Simulation summary

Calculations on Bi2BaO4 [C2/m] with r²SCAN+rVV10 yield a mass density of 7.80 g/cm^3, an energy relative to the most stable decomposition products of -11 meV/atom and an atomisation energy per atom of 4.55 eV per atom.
With r²SCAN+rVV10, we obtain for PtCaTeO6 [P312] a shear modulus of 57 GPa and a modulus of elasticity of 148 GPa.
Calculations on ScPd4Cd3 [I4/mmm] with DFT (r2SCAN) yield a magnetization M of 0.00 μ_B/atom.
With DFT (r2SCAN), we obtain for CuPtMg2Ba [P4/nmm] a bulk modulus B_0 of 36 GPa.
Calculations on ZnP2I [P21/c] with DFT (r2SCAN) yield a mass density of 4.07 g/cm^3, an energy relative to the most stable decomposition products of 44 meV/atom and an atomisation energy per atom of 2.72 eV per atom.
With DFT (r2SCAN), we obtain for the (112) surface plane of Ni2TiSi2 [I4/mmm] a surface energy of 1.97 J m⁻².
With DFT (r2SCAN), we obtain for KSr4GdYAlB6O18 [P1] a shear modulus of 46 GPa and a modulus of elasticity of 116 GPa.
Calculations on the (110) surface of LiMgZrAl [F-43m] with DFT (r2SCAN) yield a WF of 3.22 eV.
Calculations on CuPb3K5I12 [Pm] with HSEsol yield a mass density of 4.10 g/cm^3 and an energy relative to the most stable decomposition products of 26 meV/atom.
With DFT (r2SCAN), we obtain for the (210) surface plane of Os4Pr3Ge13 [Pm-3n] a surface energy of 1.11 J m⁻².
Calculations on CsLiZnGeP4 [I-4] with r²SCAN+rVV10 yield a volume of 24.2 Å³ per atom.
Calculations on CdBi12O20 [I23] with DFT (r2SCAN) yield a magnetization M of 0.03 μ_B/atom.
Calculations on WV12Ta6TiS38 [P-3] with hybrid DFT (HSE06) yield a calculated electronic band gap of 0.00 eV.
Calculations on Ba2FeWO6 [Fm-3m] with DFT (r2SCAN) yield a volume of 13.2 Å³ per atom. Measurements on Ba2FeWO6 (Fm-3m) find a volume of 13.46 Å³/atom (diffraction).
Calculations on TlBaBi2Nb3O12 [R32] with DFT (r2SCAN) yield a mass density of 6.10 g/cm^3 and an atomisation energy per atom of 5.62 eV per atom.
Calculations on Ag3SbSe2S2 [C2] with DD-RSH-CAM with spin-orbit coupling yield a calculated electronic band gap of 1.23 eV.
With DFT (r2SCAN), we obtain for the (010) surface plane of Be2GeSi5As4 [Cm] a surface energy of 1.09 J m⁻².
With DFT (PBEsol), we obtain for GaNiLa [Pnma] a mass density of 7.85 g/cm^3 and a N(E_F) of 0.63 per eV per atom.
Calculations on LaLuO3 (lanthanum lutetium oxide) [R3c] with hybrid DFT (HSE06) yield a calculated electronic band gap of 5.80 eV. As measured, LaLuO3 (Pnma) has an optical gap of 5.6 eV (at an unstated temperature, on a single crystal).
With DFT (r2SCAN), we obtain for the (191) surface of Pt8Al [Cmmm] a WF of 5.54 eV.
Calculations on Ac7Ca14P6NI28 [P3] with DFT (r2SCAN) yield an enthalpy of formation of -1.78 eV per atom.
With DFT (r2SCAN), we obtain for antiperovskite BiMg3N a mass density of 5.82 g/cm^3, an energy relative to the most stable decomposition products of -10 meV/atom and an atomisation energy per atom of 3.08 eV per atom.
Calculations on Ca5N3 [C2/m] with r²SCAN+rVV10 yield a calculated electronic band gap of 0.00 eV.
With r²SCAN+rVV10, we obtain for Ge2Ru2O9 [Cm] a mass density of 4.89 g/cm^3 and an atomisation energy per atom of 4.96 eV per atom.
With RPBE, we obtain for the (0001) surface of Hf3TlB5 [P-6m2] (remark: on (0001), next to Tl) a DFT-RPBE H2 dissociation barrier starting from the gas-phase molecule of 1.98 eV, a H2 dissociation TS energy (RPBE) of 1.98 eV and a final-state energy E_FS for H2 dissociation (adjacent fragments, RPBE) of 1.52 eV.
With DFT (r2SCAN), we obtain for CuSbTe [Cm] a mass density of 6.10 g/cm^3, an energy relative to the most stable decomposition products of 112 meV/atom, an atomisation energy per atom of 2.87 eV per atom and a N(E_F) of 0.55 per eV per atom.
Calculations on the (102) surface plane of Ni2LaP2 [I4/mmm] (NM calculation) with DFT (r2SCAN) yield a surface energy of 1.02 J m⁻².
Calculations on WBSe3 [P-3m1] with rev-vdW-DF2 yield a volume of 18.8 Å³ per atom.
Calculations on Ba2SF2 [P-3m1] with r²SCAN+rVV10 yield a shear modulus of 25 GPa and a modulus of elasticity of 65 GPa.
With DFT (r2SCAN), we obtain for Ga15CuNi16 [Fm-3m] a volume of 11.8 Å³ per atom.
With band alignment in G0W0 (on r²SCAN's bands), we obtain for the (100) surface plane of W2InRbO8 [P2/c] an IP (G0W0) of 4.35 eV and a G0W0 electron affinity of -0.85 eV.
Calculations on KBaO2H [Cmcm] with r²SCAN+rVV10 yield a calculated electronic band gap of 2.83 eV.